Calculations on triclinic TaS2Cl2 in P-1, #2 with r2SCAN+rVV10 yield an atomic volume of 21.9 Å^3/atom.
With r2SCAN meta-GGA, we obtain for tetragonal ZrLaGe in I4/mmm, #139 an atomic volume of 26.0 Å^3/atom.
Calculations on tetragonal Al2SrSiC3 in P42/mmc, #131 with r2SCAN meta-GGA yield an atomic volume of 12.9 Å^3/atom.
Calculations on orthorhombic ordered CsTe0.5Se1.5 in Pnma, #62 with r2SCAN+rVV10 yield an atomic volume of 45.2 Å^3/atom.
With DFT (PBE), we obtain for tetragonal Zn2Ni4Ca in P42/mnm, #136 an atomic volume of 14.4 Å^3/atom.
Calculations on tetragonal TaRb3S4 in P-421c, #114 with r2SCAN+rVV10 yield an atomic volume of 31.9 Å^3/atom.
With r2SCAN+rVV10, we obtain for orthorhombic ZnSbF7 in Imma, #74 an atomic volume of 14.7 Å^3/atom.
Calculations on LuNiGaGe2 in Cmmm with r2SCAN meta-GGA yield an atomic volume of 17.4 Å^3/atom.
With r2SCAN+rVV10, we obtain for tetragonal CuBiOSe in P4/nmm, #129 an atomic volume of 17.1 Å^3/atom.
Experiment gives LuTe (Fm-3m) a volume of 26.48 Å³/atom (diffraction). With DFT (PBE), we obtain for rock salt LuTe an atomic volume of 27.6 Å^3/atom.
Experimentally, AgBaAs (P63/mmc) has a volume of 27.32 Å³/atom (diffraction). Calculations on hexagonal AgBaAs in P63/mmc, #194 with DFT (PBE) yield an atomic volume of 28.3 Å^3/atom.
With r2SCAN meta-GGA, we obtain for orthorhombic CrGa2GeO8 in Amm2, #38 an atomic volume of 11.3 Å^3/atom.
Calculations on trigonal Cu2CaS2 in P-3m1, #164 with r2SCAN+rVV10 yield an atomic volume of 16.9 Å^3/atom.
Calculations on hexagonal PtK in P63/mmc, #194 with DFT (PBE) yield an atomic volume of 32.2 Å^3/atom.
With r2SCAN+rVV10, we obtain for monoclinic NbLiOCl4 in C2, #5 an atomic volume of 21.1 Å^3/atom.
With r2SCAN meta-GGA, we obtain for Hf2NbN3 in P-6m2 an atomic volume of 11.4 Å^3/atom.